Q: What does GW (G0W0 from PBE) give for Ga$_3$Sc$_2$AlPN$_5$ (P3, no. 143)?
A: The calculated band gap E$_g$ is 3.5 eV.

Q: What does DFT-PBEsol give for R8 Sn?
A: The ρ$_{calc}$ is 6.530 g/cm³, the mean nearest-neighbour (NN) spacing is 2.851 Å, the a is 11.29 Å, the c lattice constant is 6.565 Å and the shortest interatomic distance involving Sn is 2.851 Å.
As measured, Sn (phase not stated) has a density of 7.3 g/cm³ (293 K, higher of two allotrope values).

Q: What does DFT-PBEsol give for Co$_4$NiSi$_{10}$ (I4/mmm, no. 139) ((110)-plane biaxial strain: -1%)?
A: The mean atomic volume is 12 Å^3/atom.

Q: What does PBE+D3(BJ) give for gamma-CuBr (F$\bar{4}$3m, no. 216) (+2% axial strain in the [111] direction) (remark: without LO-TO splitting)?
A: The ω$_{max}$(Γ) is 156 cm-1.
Measurements on unstrained CuBr (F-43m) find a highest zone-centre phonon of 135 cm⁻¹ (77 K, inelastic neutron scattering).

Q: What does DFT-PBE give for Ti$_2$NbVO$_8$ (C2/m, no. 12) (at 6 GPa)?
A: The density of electronic states g(E) within roughly 0.4 eV on either side of the Fermi level is 0.359 states/eV per atom, the spin polarisation of the electronic states near the Fermi level is 73.22 % and the highest spin magnetic moment among all atomic sites is 1.520 μB.

Task: estimate the PBE0@PBE result for ZnLa$_2$P$_2$Te (P$\bar{6}$m2, no. 187) ((0001)-plane biaxial strain: +1.5%).
Answer: calculated E$_g$^dir 3.202 eV

Q: What does DFT-PBEsol give for α-LiFePO$_4$ ((001)-plane biaxial strain: -0.5%) (remark: doubtful: the gap is so narrow that the bands may be crossed or inverted)?
A: The calculated band gap E$_g$ is 0.1 eV.

Task: estimate the optB88-vdW result for ZrTiS$_2$Se$_2$ (P3m1, no. 156) ((0001)-plane biaxial strain: -1.5%).
Answer: mean atomic volume 22 Å^3/atom

Q: What does revPBE give for B$_2$CS (R3m, no. 160)?
A: The calculated E$_g$^dir is 2.953 eV.

Q: What does DFT-PBE give for TiCo2Al (P4/mmm) (+2% biaxial strain in the (110) plane)?
A: The magnetization M is 0.2 μB per atom.
Measurements on unstrained TiCo2Al (L2_1, Fm-3m) find a saturation moment per atom of 0.175 μB.

Q: What does optB88-vdW give for HfMoO$_5$ (I4mm, no. 107)?
A: The ΔH$_f$ is -2.7 eV per atom.

Q: What does PET-OMat-S (machine-learned potential) give for MnFe$_2$Pd$_2$Ni$_7$ (P4mm, no. 99)?
A: The frequency of the lowest Γ-point optical mode (negative values denote imaginary frequencies) is 101.7 cm-1.

Task: estimate the DFT-PBE result for Y$_6$ScGaN$_8$ (C2/m, no. 12).
Answer: ΔH$_f$ -1.5 eV per atom

Q: What does PET-MAD-S 1.6 (machine-learned potential) give for In$_2$AsP (P2$_1$/m, no. 11)?
A: The incompressibility is 54 GPa.

Task: estimate the DFT-PBE result for Al2AsSb (P3m1).
Answer: polycrystalline shear modulus in the Voigt-Reuss-Hill approximation 32.15 GPa, isotropic Young's modulus in the Voigt–Reuss–Hill (VRH) scheme 81.00 GPa, C11 102.5 GPa, C12 36.48 GPa and C13 26.63 GPa

Task: estimate the DFT (LDA) result for trigonal K$_2$GeF$_6$ (+0.75% axial strain in the [0001] direction).
Answer: mean atomic volume 13 Å^3/atom
In experiments on unstrained K2GeF6 (P-3m1), the volume is 14.13 Å³/atom (diffraction).